Calculated properties

Crystal, Symmetry, Functional, Cell volume per atom [Å³/atom], experiment
cesium lanthanum double tungstate, P4/nnc, hybrid DFT (HSE06), 18, -
half-Heusler ScRhTe, -, DFT (r2SCAN), 21, -
GeNbTe6, Pm, r2SCAN+rVV10, 29, -
low-temperature argyrodite Ag9GaSe6, -, r2SCAN+rVV10, 21, volume = 21.52 Å³/atom (diffraction)
Na12Co4(CO3)4(PO4)3(SeO4), P1, r2SCAN+U, 12, -
LiAlO2, P41212, r2SCAN+rVV10, 10, volume = 10.52 Å³/atom (diffraction)
LiBaMg11, C2/m, r2SCAN+rVV10, 25, -
AgHgS, C2/m, r2SCAN+rVV10, 23, -